## BiTe$_3$ [R3m]
PBEsol results
V/N: 31.5 Å³ per atom

## BeCd$_4$Zn$_3$Te$_8$ [Pm]
HSE06@PBE results
computed lowest direct band-gap energy E$_{dir}$: 1.973 eV

## Au$_2$PbP$_2$ [Cmcm], +0.75% biaxial strain in the (010) plane
PBE results
longest P–neighbour distance in the first coordination sphere: 2.371 Å
perpendicular strain ε$_⊥$ along the (010) normal: -0.367 %

## Ge$_4$STe$_3$ [Pm]
HSE06@PBE results
computed VBM–CBM gap: 0.61 eV

## Ag3Pd3Sn2 [Pm]
PBEsol results
mean distance between the palladium site and the 12 closest atoms: 2.877 Å

## WTeSe, two-dimensional structure, on the lattice of WTeS
PBE results
valence band maximum below the vacuum level: 4.71 eV

## HgBa$_2$Ca$_2$Pd$_3$O$_8$ [P4/mmm]
PBE results
remark: doubtful: it includes the strain energy of another functional's geometry
formation energy per atom: -1.55 eV atom⁻¹

## HfZrN$_2$ [P4/mmm], -3% biaxial strain in the (001) plane, other dimensions held
PBEsol results
electronic DOS in a window of about ±0.2 eV centered on the Fermi energy: 0.287 states/eV per atom
mean Fermi velocity ⟨v$_F$⟩: 10.53 10⁵ m/s
E$_{strained}$ − E$_{unstrained}$: 52.80 meV atom⁻¹
mean in-plane stress σ$_∥$ (positive = tensile): -26.19 GPa

## In$_2$Ga$_5$AlN$_8$ [P3m1], +0.8% biaxial strain in the (0001) plane
GFN1-xTB (tight binding) results
E$_{strained}$ − E$_{unstrained}$: 1.001 meV atom⁻¹
mean in-plane stress σ$_∥$ (positive = tensile): 1.417 GPa

## Li2NbSe2 [P-4m2], +2.4% biaxial strain in the (001) plane
LDA results
electronic DOS in a window of about ±0.2 eV centered on the Fermi energy: 0.789 states/eV per atom

## Nb3N2O3 [Cmc21]
WC results
V/N: 13.0 Å³ per atom

## MgZn$_3$O$_4$ [I$\bar{4}$2m], +3% biaxial strain in the (100) plane, other dimensions held
rigid-ion Morse (force field) results
remark: without LO-TO splitting
highest optical phonon frequency at Γ: 568 cm⁻¹

## CrCoNi$_2$B$_4$ [Pm], -1.5% biaxial strain in the (001) plane
LDA results
electronic DOS in a window of about ±0.2 eV centered on the Fermi energy: 0.555 states/eV per atom

## As2Sb2SeTe5 [Pm], +0.5% biaxial strain in the (001) plane
SevenNet-0+D3(BJ) (machine-learned potential) results
E$_{strained}$ − E$_{unstrained}$: 0.200 meV atom⁻¹
mean in-plane stress σ$_∥$ (positive = tensile): 0.226 GPa

## LaB6 [Pm-3m]
r2SCAN+rVV10 results
V/N: 10.2 Å³ per atom
expt.: volume 10.26 Å³/atom (diffraction)

## InGa$_3$Al$_2$P$_6$ [Cm]
PET-MAD-S 1.6 (machine-learned potential) results
remark: without LO-TO splitting
highest optical phonon frequency at Γ: 445 cm⁻¹